Computed values

## RuCu2 in P-3m1
PET-OMat-S (machine-learned potential) results
volume: 12.7 Å³/atom

## C14H14Cl2CdN2O in P-1
HSE06+D3 results
volume: 11.2 Å³/atom
lab value: volume 11.64 Å³/atom (293 K, diffraction)

## HfFeIr2Co2Ga2 in P-4m2
PET-OMat-S (machine-learned potential) results
remark: doubtful: it relaxed to a cell whose proportions differ from the given one's by over 8%
volume: 14.0 Å³/atom

## LuGaSn2 in P4/nmm
PET-OMAD-S (machine-learned potential) results
volume: 22.4 Å³/atom

## Sc2O3 in P-3m1
r2SCAN meta-GGA results
volume: 11.1 Å³/atom
lab value: Sc2O3 (Ia-3): volume 11.92 Å³/atom (diffraction)

## Ba2IrNiO6 in Fm-3m
r2SCAN meta-GGA results
remark: doubtful: the cell isn't fully relaxed
volume: 13.0 Å³/atom

## Bi2SbS4 in Imma, +2% uniaxial strain along [100]
PET-OMat-S (machine-learned potential) results
volume: 27.2 Å³/atom

## CuFeBi in P4/nmm, +1.6% uniaxial strain along [001]
r2SCAN meta-GGA results
volume: 17.7 Å³/atom

## SrCaPtCuAl4 in C2, Amm2 order
r2SCAN meta-GGA results
volume: 20.8 Å³/atom

## Pd4Cu3Ag2 in Immm
DFT (PBEsol) results
volume: 14.0 Å³/atom

## Pd2TeSe6 in P-31m
TM results
volume: 21.4 Å³/atom

## HHgOF in Pmn2_1
r2SCAN meta-GGA results
volume: 12.5 Å³/atom
lab value: HHgOF (P212121): volume 12.59 Å³/atom (diffraction)

## C4N5Se3 in P-1
r2SCAN+D3(BJ) results
volume: 14.6 Å³/atom

## KRhS2 in R3m
DFT (PBEsol) results
volume: 19.6 Å³/atom

## keatite (silica) in P4_32_12, -4.5% uniaxial strain along [110]
DFT (PBEsol) results
volume: 14.4 Å³/atom
lab value: unstrained SiO2 (P43212): volume 13.22 Å³/atom (293 K, diffraction)

## ScHfN in P-6m2, at 10 GPa
r2SCAN meta-GGA results
volume: 14.5 Å³/atom